DFT results

Within PBEsol, Ti₄AlN₃ MAX phase (under biaxial strain of -1.6% in the (0001) plane) is found to have a strain energy of 8.373 meV per atom and a mean in-plane normal stress in the tension-positive convention of -7.984 GPa.
PbCdTe₂ [P3m1] was studied in LDA (remark: doubtful), where its directionally averaged hole effective mass (harmonic mean) equals 0.425 m_e.
Within WC, K2CdSiSe4 [I-4] (+0.5% uniaxial strain along [110]) is found to have a computed energy gap of 1.85 eV.
Within SevenNet-l3i5 (machine-learned potential), Ag2Sn2C3 [R3m] is found to have a volume per atom of 16.0 A^3/atom.
NaHgH3 [Pm-3m] was studied in PBEsol, where its lattice parameter a equals 3.938 Å, its D_calc equals 6.162 g/cm^3 and its average nearest-neighbor distance equals 2.132 Å.
Ba₂PbRuO₆ [C2/m] was studied in MACE-MPA-0 (machine-learned potential), where its wavenumber of the lowest-lying optical phonon at the Brillouin zone centre (negative if imaginary) equals 64.14 cm⁻¹.
Si₂CGe [P4̄m2] (-3% [100] uniaxial strain) was studied in PBE (remark: doubtful), where its strain energy equals -0.533 meV per atom.
TiSiC₂ [P3m1] (+4.5% [11̄00] uniaxial strain) was studied in PET-OMAD-S (machine-learned potential), where its strain energy equals 18.39 meV per atom and its uniaxial stress σ (positive in tension) equals 11.23 GPa.
Measurements on LiTaO3 (R3c) find a volume of 10.57 Å³/atom (293 K, diffraction). ferroelectric LiTaO₃ was studied in r2SCAN (remark: doubtful: the cell isn't fully relaxed), where its volume per atom equals 10.5 A^3/atom.
Within PBE+D3(BJ), Ca₃La₃Sn₂ [Pmmm] is found to have a density of states within about 0.2 eV of the Fermi energy of 0.998 states/eV per atom.
Within PBEsol, Ba₂YTaF₁₂ [C222] is found to have a computed direct band gap of 4.791 eV.
InGaO₃ [R3c] ((112̄0) biaxial strain, ε_∥ = +1.6%, ε_⊥ = 0) was studied in r2SCAN, where its average nearest-neighbor distance equals 1.992 Å, its shortest center-to-vertex distance in the In coordination polyhedron equals 2.130 Å and its d_max from In to its first coordination shell equals 2.268 Å.